Simulation summary

MgO2 (No. 166), [1-100]–[0001] shear strain: +3.6% by HSE06@PBE -> calculated minimum direct band gap 4.547 eV [lab value: MgO2 (Pa-3): optical gap 4.41 eV (nanostructure, UV-Vis absorption)]
SnSi2 (No. 191) by PBEsol -> crystallographic density D_x 4.964 g cm⁻³, mean nearest-neighbor separation 2.639 Å, a-axis lattice constant 4.178 Å, lattice parameter c 3.870 Å, minimum distance from Sn to any other atom 3.092 Å
WC-type MoC, pressure: 3 GPa by PET-OMat-S (machine-learned potential) -> volume per atom 10.3 Å³/atom
wurtzite CdTe (No. 186) by PBEsol -> a-axis lattice constant 4.569 Å, lattice parameter c 7.494 Å, crystallographic density D_x 5.884 g cm⁻³, mean nearest-neighbor separation 2.801 Å [lab value: a = 4.57, c = 7.47 Å, density 5.9 g/cm³ (wurtzite, 300 K)]
Na9Ga4 (No. 63), pressure: 3 GPa by rSCAN (remark: doubtful) -> mean density of states in a window of roughly ±0.4 eV centred on E_F 0.351 states/eV per atom
Ge4Te3S, two-dimensional structure, +1.6% in-plane biaxial strain by PBE0@PBE -> ionization potential 5.05 eV
KScHf2O6 (No. 25) by PBE+U (remark: doubtful) -> directionally averaged hole effective mass (harmonic mean) 2.078 m0
SiC (P63/mmc) by r²SCAN -> mean density of states in a window of roughly ±0.2 eV centred on E_F 0.072 states/eV per atom, energy relative to the P3m1 phase 860.5 meV atom⁻¹
LiCo2GaO4 (No. 12), pressure: 4 GPa by PBEsol -> longest Ga–neighbour distance in the first coordination sphere 2.095 Å, relative volume change -3.596 %
MgCuPI (No. 160) by r²SCAN+D3(BJ) -> mean density of states in a window of roughly ±0.2 eV centred on E_F 0.499 states/eV per atom, average Fermi velocity 3.800 10⁵ m/s, near-E_F spin polarization -57.85 %, highest spin moment of any atom 0.120 Bohr magnetons
FePt (No. 221) by rSCAN -> mean density of states in a window of roughly ±0.2 eV centred on E_F 1.128 states/eV per atom, average Fermi velocity 3.825 10⁵ m/s, near-E_F spin polarization -73.10 %, highest spin moment of any atom 3.376 Bohr magnetons [lab value: FePt (P4/mmm): ordered moment 2.8 μB (for Fe)]
TiS2 (P-3m1), +1.5% biaxial strain in the (0001) plane by GFN1-xTB (tight binding) (remark: doubtful: it relaxed to a cell whose proportions differ from the given one's by over 8%) -> volume per atom 17.7 Å³/atom [lab value: unstrained TiS2 (P-3m1): volume 18.96 Å³/atom (diffraction)]
Cs2SiBrI5 (No. 107) by PBEsol -> volume per atom 39.3 Å³/atom
TaMoN2 (No. 194), -0.75% (10-10) biaxial strain by PBE -> mean density of states in a window of roughly ±0.2 eV centred on E_F 0.276 states/eV per atom, strain-induced change in total energy 3.001 meV atom⁻¹, average of the two in-plane principal stresses (tension taken as positive) -5.920 GPa
Li3Ag3Sn2 (No. 25), -4.5% (001) biaxial strain by SevenNet-0 (machine-learned potential) -> volume per atom 18.0 Å³/atom
GeSiC2 (P-4m2) by PBE -> lowest optical phonon frequency at Γ (imaginary shown as negative) 285.7 cm^-1
Fe3Ir3AsP2 (No. 6) by PBE -> ΔE_f -0.22 eV/atom
elpasolite (K2NaAlF6), +2% (111) biaxial strain by r²SCAN -> lowest optical phonon frequency at Γ (imaginary shown as negative) 48.75 cm^-1, average electronic part of the relative permittivity 1.931, long-wavelength index of refraction (isotropic average) 1.389, birefringence Δn (n_e − n_o) 0.000 [lab value: unstrained K2NaAlF6 (Fm-3m): refractive index 1.376 (at 589 nm)]
rock-salt NbC (No. 225) by r²SCAN -> volume per atom 11.2 Å³/atom [lab value: volume 11.16 Å³/atom (diffraction)]
BaSrPd4As4 (No. 12) by PBEsol (remark: doubtful: it includes the strain energy of another functional's geometry) -> ΔE_f -0.81 eV/atom
Pt4PbBi2Sb (No. 25), -1.5% (001) biaxial strain by SevenNet-l3i5 (machine-learned potential) -> volume per atom 22.8 Å³/atom
MgCoGeO4 (No. 74), -0.5% (010) biaxial strain by MACE-MPA-0 (machine-learned potential) -> strain-induced change in total energy 0.448 meV atom⁻¹, average of the two in-plane principal stresses (tension taken as positive) -1.311 GPa
Zr3Ge3N8 (No. 174) by PBEsol -> effective mass of electrons 0.35 m0
InScO3 (P3m1) by r²SCAN -> effective mass of electrons 0.32 m0